Calculated properties

monoclinic MgCd2Zn3S6 [Cm] by DFT-HSE06 => calculated VBM–CBM gap 2.8 eV
trigonal TaNbSi3C5 [P3m1], at 6 GPa by DFT-PBEsol => room-temperature resistivity 146 μΩ cm
Mg3Hf2TiIr3Al3 [Imm2], +1.5% biaxial strain in the (001) plane, other dimensions held by DFT-r2SCAN => strain-induced change in total energy 7.283 meV per atom, average of the two in-plane principal stresses (tension taken as positive) 4.729 GPa
tetragonal Y4Cu4O4SSe3 [P4mm] by DFT-HSE06 => calculated VBM–CBM gap 2.7 eV
rhombohedral Mg3Sc2 [R-3m] by DFT-r2SCAN => lowest Γ-point phonon frequency excluding acoustic modes (imaginary reported as negative) 62.61 cm-1
hexagonal CaAuSi2 [P63/mmc] by DFT-HSE06 => electronic DOS in a window of about ±0.2 eV centered on the Fermi energy 0.212 states/eV per atom
NbNiCuAl [P63mc], on the lattice of ZrNiCuAl by r2SCAN+rVV10 => calculated VBM–CBM gap 0.0 eV
tetragonal Mn2FeZn [P4/mmm] by MACE-MPA-0 (machine-learned potential) => shear modulus (VRH average) 51.04 GPa, modulus of elasticity (Hill average) 134.2 GPa, C11 232.4 GPa, C12 32.37 GPa, C13 112.9 GPa, C33 122.2 GPa
α-SrSiO3, +3.6% biaxial strain in the (001) plane, other dimensions held by DFT-HSE06 => calculated VBM–CBM gap 6.1 eV
rhombohedral RbIrS2 [R-3m] by DFT-PBEsol (remark: without LO-TO splitting) => highest Γ-point phonon frequency 342 cm-1
monoclinic PbSnSTe [C2/m] by DFT-r2SCAN => cell length a 14.40 Å, b-axis length 4.369 Å, unit-cell parameter c 7.580 Å, crystal density 6.869 g cm⁻³, mean nearest-neighbour distance 2.983 Å, lattice parameter β (conventional cell) 100.1 degrees
triclinic SnC2N2S2 [P-1] by r2SCAN+rVV10 => calculated VBM–CBM gap 2.6 eV [experimental value: optical gap = 3.37 eV (powder, diffuse reflectance)]
orthorhombic Mg2TiAl [F222] by PBEsol+SOC => electronic DOS in a window of about ±0.4 eV centered on the Fermi energy 1.106 states/eV per atom, maximum local spin moment 0.514 μ_B, largest single-atom μ_orb (magnitude) 0.017 μ_B
tetragonal Li3Ag3In2Al4Se12 [I-4] by DFT (LDA) (remark: doubtful) => directionally averaged hole effective mass (harmonic mean) 0.504 m_0
tetragonal BaClBr [P4/nmm] by DFT-r2SCAN => lowest Γ-point phonon frequency excluding acoustic modes (imaginary reported as negative) 60.35 cm-1, direction-averaged lattice contribution to the thermal conductivity at 300 K 1.942 W/(m K), lattice thermal conductivity perpendicular to the c axis at 300 K 2.052 W/(m K), κL,c(300 K) 1.721 W/(m K), Tr(κL)/3 at 300 K with zero isotopic mass variance 1.949 W/(m K)
orthorhombic TiAl3 [Fmmm] by HSEsol => electronic DOS in a window of about ±0.4 eV centered on the Fermi energy 0.337 states/eV per atom
trigonal MgZn5O6 [P-3m1] by MACE-MPA-0 (machine-learned potential) => K0 175 GPa
TiPtCu [P-6m2] by DFT-r2SCAN => crystal density 11.77 g cm⁻³, mean nearest-neighbour distance 2.555 Å, cell length a 4.307 Å, unit-cell parameter c 2.692 Å, mean distance d_avg of the 14 nearest atoms from the Ti site 2.808 Å
orthorhombic FeGeO3 [Pmma], on the lattice of CuGeO3 by rVV10 (remark: doubtful: two programs disagree under rVV10) => electronic DOS in a window of about ±0.2 eV centered on the Fermi energy 0.408 states/eV per atom
SiSe2 [P-3m1] by r2SCAN+D3(BJ) => crystal density 4.791 g cm⁻³, mean nearest-neighbour distance 2.459 Å, cell length a 3.478 Å, unit-cell parameter c 6.156 Å, mean distance d_avg of the 3 nearest atoms from the Se site 2.459 Å [experimental value: SiSe2 (phase not stated): density = 3.665 g/cm³]
TaIrSi [F-43m], -0.75% biaxial strain in the (001) plane by PET-MAD-S 1.6 (machine-learned potential) => cell volume per atom 17 A^3/atom [experimental value: unstrained TaIrSi (Pnma): volume = 14.64 Å³/atom (diffraction)]
B2 NiMn [Pm-3m], +1.5% uniaxial strain along [001] by rMS-RPBEl => cell volume per atom 12 A^3/atom [experimental value: unstrained NiMn (Pm-3m): volume = 13.23 Å³/atom (diffraction)]
tetragonal Ti3Rh2Pt [P4/mmm] by SOGGA11 => C33 270.4 GPa, C44 57.37 GPa, Poisson's ratio (Voigt–Reuss–Hill average) 0.376, isotropic aggregate VP 5.082 km/s, vt (polycrystal) 2.263 km/s, elastic-constant Debye temperature TD 305.9 K
orthorhombic Ga2Al3As3Sb2 [Imm2], +3% biaxial strain in the (001) plane by DSH => calculated VBM–CBM gap 1.3 eV